First-principles data

| Crystal | Space group | Case | experimental value | Theory | Result |
|---|---|---|---|---|---|
| ZrTa2B6 | R-3m, #166 | - | - | GGA-PBEsol | formation energy -0.85 eV/atom |
| Al | R-3m, #166 | - | Al (Fm-3m): volume 16.41 Å³/atom (diffraction) | GGA-PBEsol | volume 23.2 Å³/atom |
| B3 AlAs | - | uniaxially strained by +0.5% along [111] | unstrained AlAs (F-43m): band gap 2.2 eV (0 K) | GW (G₀W₀@PBE) | calculated band gap 2.00 eV |
| Ba | Im-3m | +2.4% uniaxial strain along [111] | - | DFT-LDA | resistivity times mean free path, ρλ (in the basal plane) 21.77 10⁻¹⁶ Ω m²; resistivity times mean free path, ρλ (along c) 21.56 10⁻¹⁶ Ω m²; energy relative to the unstrained cell 3.368 meV/atom; uniaxial stress, positive in tension 0.862 GPa |